Experiment gives VB2 (P6/mmm) a resistivity of 16 μΩ cm (AlB2 type, 293 K). DFT (r2SCAN) predicts that hexagonal VB2 has a phonon-limited resistivity at 300 K of 8.2 μΩ cm.
hybrid DFT (HSE06) predicts that vacancy-ordered double perovskite PtRb2Cl6 has a theoretical band gap of 3.26 eV.
In experiments on SiO2 (P42/mnm) at ambient pressure, the Poisson's ratio is 0.204 (ultrasonic sound velocities). In experiments on SiO2 (stishovite (rutile structure), P42/mnm) at ambient pressure, the C13 is 203 GPa (298 K), the C33 is 776 GPa (298 K) and the C44 is 252 GPa (298 K). In experiments on SiO2 (stishovite, P42/mnm) at ambient pressure, the longitudinal speed of sound is 11.92 km/s (300 K) and the transverse speed of sound is 7.36 km/s (298 K, isotropic average from elastic moduli). DFT-PBEsol predicts that stishovite (SiO2) (space group P42/mnm) (at 16 GPa) has an elastic constant C13 of 229.0 GPa, an elastic constant C33 of 802.2 GPa, an elastic constant C44 of 270.1 GPa, a Poisson's ratio (Hill average) of 0.245, a longitudinal speed of sound in a polycrystal of 12.28 km/s and a transverse speed of sound in a polycrystal of 7.140 km/s.
SCAN gives BeZnS2 (space group P-4m2) a formation energy of -1.10 eV per atom.
DFT-PBEsol predicts that GaBPSb (space group P3m1) (external pressure of 3 GPa) has a lattice constant a of 3.702 Å, a lattice constant c of 6.209 Å, a density of 5.256 g/cm³, a mean distance to the nearest neighbour of 2.128 Å, a shortest distance from P to its first shell of neighbours of 1.967 Å and a longest distance from P to its first shell of neighbours of 1.967 Å.
WC predicts that Ti3YN4 (space group Pm-3m) has a volume of 10.7 Å³ per atom.
DFT-PBEsol gives PtAg3 (space group Pm-3m) a density of states within about 0.4 eV of the Fermi level of 0.327 states/eV per atom, a shear modulus (Hill average) of 40.63 GPa, a Young's modulus (Hill average) of 112.0 GPa, a highest zone-centre vibration of the computed cell of 187.9 cm⁻¹, an energy of mixing from Pt and Ag in the Fm-3m structure of 13.96 meV/atom and a Poisson's ratio (Hill average) of 0.378.
MACE-MPA-0 (machine-learned potential) predicts that WSiC2 (space group P3m1) has an elastic constant C44 of 69.19 GPa, a Poisson's ratio (Hill average) of 0.283, a longitudinal speed of sound in a polycrystal of 5.737 km/s, a transverse speed of sound in a polycrystal of 3.158 km/s and an elastic Debye temperature of 462.8 K.
DFT (LDA) gives AlCuTi (space group F-43m) a longitudinal speed of sound in a polycrystal of 6.550 km/s, a transverse speed of sound in a polycrystal of 3.616 km/s and an elastic Debye temperature of 482.1 K.
In experiments on YB2 (P6/mmm), the resistivity is 39 μΩ cm (300 K). DFT (r2SCAN) predicts that AlB2-type YB2 has a phonon-limited resistivity at 300 K of 14.6 μΩ cm.
When ZnLiP (F-43m) is measured, the band gap is 2.04 eV (half-Heusler). DFT (r2SCAN) gives Nowotny–Juza ZnLiP a theoretical band gap of 1.59 eV.
DFT-PBE predicts that TiF2 (space group Fm-3m) has a largest spin moment on one atom of 1.699 μB.
In experiments on TaC (rock salt, Fm-3m) at ambient pressure, the bulk modulus is 283 GPa (single crystal, from measured single-crystal elastic constants). DFT-PBEsol predicts that rock-salt TaC (external pressure of 8 GPa) has a bulk modulus of 381 GPa.
DFT-PBEsol predicts that AlBaGeH (space group P3m1) (external pressure of 4 GPa) has an elastic constant C33 of 73.08 GPa, an elastic constant C44 of 55.77 GPa, a Poisson's ratio (Hill average) of 0.213, a longitudinal speed of sound in a polycrystal of 5.023 km/s, a transverse speed of sound in a polycrystal of 3.032 km/s and an elastic Debye temperature of 372.4 K.
SevenNet-0 (machine-learned potential) gives NbMoAlC (space group P-6m2) (remark: without LO-TO splitting) a highest zone-center phonon of 471 cm⁻¹.
Measurements on KF (Fm-3m) find a Poisson's ratio of 0.28, a longitudinal speed of sound of 4.641 km/s (298 K), a transverse speed of sound of 2.59 km/s (at 298 K) and a Debye temperature of 335 K (from measurements near half the Debye temperature). DFT-PBEsol predicts that KF (space group Fm-3m) has a Poisson's ratio (Hill average) of 0.272, a longitudinal speed of sound in a polycrystal of 4.750 km/s, a transverse speed of sound in a polycrystal of 2.659 km/s and an elastic Debye temperature of 333.1 K.
In experiments on Mg0.5Zn0.5O (alloy, P63mc), the band gap is 4.5 eV (film). DFT (LDA) gives ordered Mg0.5Zn0.5O (space group P3m1) a theoretical smallest direct gap of 1.835 eV.
Measurements on SnPt (P63/mmc) at ambient pressure find a volume of 19.81 Å³/atom (diffraction). DFT (LDA) predicts that NiAs-type SnPt (external pressure of 6 GPa) has a volume of 18.9 Å³ per atom.
DFT-PBEsol predicts that TaTiC2 (space group P4/mmm) (with the lattice vectors of ZrTaC2) has a density of states within about 0.2 eV of the Fermi level of 0.332 states/eV per atom, a mean Fermi velocity of 6.309 10⁵ m/s, a Drude plasma energy (mean over directions) of 5.817 eV, a Drude plasma energy (in the basal plane) of 5.809 eV, a Drude plasma energy (along c) of 5.832 eV and a resistivity times mean free path, ρλ (mean over directions) of 10.07 10⁻¹⁶ Ω m².
In experiments on unstrained Li3Sb (β, Fm-3m), the band gap is 1.25 eV. HSE06@PBE gives Li3Sb (space group Fm-3m) ([001]–[110] shear strain: +1.8%) a theoretical band gap of 1.16 eV.
DFT (r2SCAN) gives AlB2N2P (space group P3m1) (+1.5% biaxial strain in the (0001) plane, other dimensions held) an energy relative to the unstrained cell of 6.297 meV/atom and a mean in-plane stress, positive in tension of 7.167 GPa.
DFT-PBEsol gives AlGaInP3 (space group Imm2) a lattice constant a of 3.948 Å, a lattice constant b of 3.955 Å, a lattice constant c of 16.81 Å, a density of 3.852 g/cm³ and a mean distance to the nearest neighbour of 2.397 Å.
TPSS predicts that CdPbSe2 (space group R-3m) has a hole mass (harmonic mean over directions) of 0.430 m_e.
WC predicts that L21 InPd2Y (with the lattice vectors of YAu2In) has a density of states within about 0.2 eV of the Fermi level of 0.532 states/eV per atom and a mean Fermi velocity of 6.640 10⁵ m/s.
DFT-PBEsol gives MoSi2 (space group P6_422) (with the lattice vectors of CrSi2) a theoretical band gap of 0.00 eV.
DFT (LDA) predicts that InRhLi2 (space group F-43m) (with the lattice vectors of Li2AgIn) has a density of states within about 0.2 eV of the Fermi level of 0.380 states/eV per atom and a mean Fermi velocity of 7.078 10⁵ m/s.
Experimentally, Cu (Fm-3m) at ambient pressure has an electron–phonon coupling constant of 0.13 (tunnelling). DFT (r2SCAN) gives Cu (external pressure of 4.5 GPa) an electron-phonon coupling constant λ of 0.118 and an electrons' mean free path at 300 K of 42.23 nm.
DFT-PBEsol gives CaGa2 (space group R-3m) (remark: doubtful) a Drude plasma energy (in the basal plane) of 6.419 eV.
AM05 gives AgNa3Br4 (space group Pm-3m) an electron effective mass of 0.26 electron masses.
In the lab, MgO (magnesia, Fm-3m) at ambient pressure shows a band gap of 7.8 eV. GW (G0W0@PBE) gives MgO (external pressure of 4.5 GPa) a theoretical smallest direct gap of 7.490 eV.
Experimentally, unstrained AlLi (δ, cubic, Fd-3m) has a density of 1.725 g/cm³. DFT-PBEsol predicts that beta-AlLi (space group Fd-3m) (-1% (001) biaxial strain) has a density of 1.800 g/cm³, a mean distance to the nearest neighbour of 2.729 Å, a shortest distance from Al to its first shell of neighbours of 2.729 Å, a longest distance from Al to its first shell of neighbours of 2.729 Å and a strain normal to the (001) plane of 1.175 %.
Measurements on AuSn (P63/mmc) at ambient pressure find a volume of 22.35 Å³/atom (diffraction). DFT-PBEsol predicts that delta-AuSn (space group P63/mmc) (at 2 GPa) has a volume of 22.1 Å³ per atom.